Simulation summary

At the PBEsol level, ScGaN₂ (scandium gallium nitride) (P4/mmm) (-2.4% [100] uniaxial strain) shows an average volume per atom of 10.3 A^3/atom.

At the vdW-DF-cx level, BP (P63/mmc) (-0.5% uniaxial strain along [1-100]) shows an average volume per atom of 15.7 A^3/atom. In experiments on unstrained BP (F-43m), the volume is 11.68 Å³/atom (diffraction).

According to PBE+D3(BJ), WMoSe₄ (tungsten molybdenum selenide) (Pmmn) (+1% [010] uniaxial strain) has an average volume per atom of 20.0 A^3/atom.

At the r2SCAN level, Rb₂AgTaS₄ (rubidium silver tantalum sulfide) (Fddd) shows an average volume per atom of 30.2 A^3/atom. In experiments on it, the volume is 29.64 Å³/atom (diffraction).

At the PET-MAD-S 1.6 (machine-learned potential) level, W2AuAl5 (P4/mmm) (+1% biaxial strain in the (001) plane) shows an average volume per atom of 15.5 A^3/atom.

At the PET-OMat-S (machine-learned potential) level, Ga₃Al₂P₅ (gallium aluminum phosphide) (R3m) shows an average volume per atom of 20.9 A^3/atom.

At the GFN1-xTB (tight binding) level, WMo2ReS8 (P-6m2) (+2.4% biaxial strain in the (0001) plane) (remark: doubtful: it relaxed to a cell whose proportions differ from the given one's by over 8%) shows an average volume per atom of 18.2 A^3/atom.

According to PBE, double perovskite MgLa₂TiO₆ (at p = 12 GPa) has an average volume per atom of 11.7 A^3/atom. Experiment gives MgLa2TiO6 (P21/c) at ambient pressure a volume of 12.10 Å³/atom (diffraction).

At the r2SCAN level, KCrS₂ (potassium chromium sulfide) (R-3m) (ferromagnetic (10-11) planes stacked antiferromagnetically) shows an average volume per atom of 20.3 A^3/atom. When KCrS2 (R-3m) is measured, the volume is 19.99 Å³/atom (diffraction).

According to PBE, In₅AlN₆ (indium aluminum nitride) (R3) (under biaxial strain of -3.6% in the (0001) plane) has an average volume per atom of 14.3 A^3/atom.

According to PBE+D3(BJ), Nb₂W₂Se₇Te (Cm) has an average volume per atom of 21.0 A^3/atom.

At the r2SCAN level, Pb₃GeSn₂ (Imm2) (under biaxial strain of +1.5% in the (010) plane) shows an average volume per atom of 37.0 A^3/atom.

According to SevenNet-l3i5 (machine-learned potential), intermetallic Au₇Cu₃ (C2) (under biaxial strain of -3% in the (100) plane) has an average volume per atom of 16.2 A^3/atom.

At the MACE-MPA-0 (machine-learned potential) level, intermetallic Ni₃Cu₃Sn₂ (Pm) shows an average volume per atom of 13.6 A^3/atom.

At the GFN1-xTB (tight binding) level, WSSe (P-6m2) (ordered, space group P-6m2, 30% unlike pairs) shows an average volume per atom of 17.9 A^3/atom.

According to PBE, intermetallic NbAl₂ (Fddd) has an average volume per atom of 16.9 A^3/atom.

According to Buckingham (force field), TiO₂ (titanium oxide) (P3₂21) (under biaxial strain of +2.4% in the (0001) plane) has an average volume per atom of 21.6 A^3/atom. As measured, unstrained TiO2 (P42/mnm) has a volume of 10.38 Å³/atom (diffraction).

At the MACE-MPA-0 (machine-learned potential) level, rutile NbO₂ shows an average volume per atom of 12.2 A^3/atom. In the lab, NbO2 (I41/a) shows a volume of 11.69 Å³/atom (diffraction).

According to WC, Ti₃AlSi (titanium aluminum silicide) (Pm-3m) has an average volume per atom of 18.9 A^3/atom.

At the r2SCAN level, ZrTiO₄ (zirconium titanium oxide) (P-4m2) (at p = 10 GPa) shows an average volume per atom of 10.1 A^3/atom.

At the PBEsol level, InGa₂Al₂P₅ (indium gallium aluminum phosphide) (R3m) (under biaxial strain of -3% in the (11-20) plane) shows an average volume per atom of 20.4 A^3/atom.

According to PET-OMat-S (machine-learned potential), SO₃ (R-3c) has an average volume per atom of 8.1 A^3/atom. In experiments on SO3 (Pna21), the volume is 14.34 Å³/atom (diffraction).

At the PET-OMat-S (machine-learned potential) level, C15 CaPd₂ shows an average volume per atom of 19.3 A^3/atom.

According to r2SCAN, Nb₂TiWO₈ (niobium titanium tungsten oxide) (Cm) (at p = 3 GPa) (remark: doubtful: the cells may differ in a second way, such as a distortion that only some of them made, so their differences needn't come from the stated change) has an average volume per atom of 12.4 A^3/atom.

At the PBEsol level, intermetallic Ni₄InGaAl₂ (Pmmm) shows an average volume per atom of 12.6 A^3/atom.

According to SevenNet-0 (machine-learned potential), PbSrTi₂O₆ (lead strontium titanium oxide) (Pmm2) has an average volume per atom of 14.0 A^3/atom.

At the rVV10 level, GeBiSbTe₄ (R3m) (under biaxial strain of +0.8% in the (0001) plane) shows an average volume per atom of 32.9 A^3/atom.

At the PBEsol level, SnGeSi₄N₈ (Pm) shows an average volume per atom of 11.6 A^3/atom.

At the EAM (force field) level, NiAgCu2 (P2/m) shows an average volume per atom of 13.3 A^3/atom.

At the MACE-MPA-0 (machine-learned potential) level, intermetallic Al₂Ru (Fm-3m) shows an average volume per atom of 16.9 A^3/atom.

At the WC level, TiCrAlC (P-3m1) (-1% biaxial strain in the (0001) plane) shows an average volume per atom of 12.1 A^3/atom.

According to PBE, intermetallic LiY₆Ag (P-6m2) has an average volume per atom of 28.7 A^3/atom.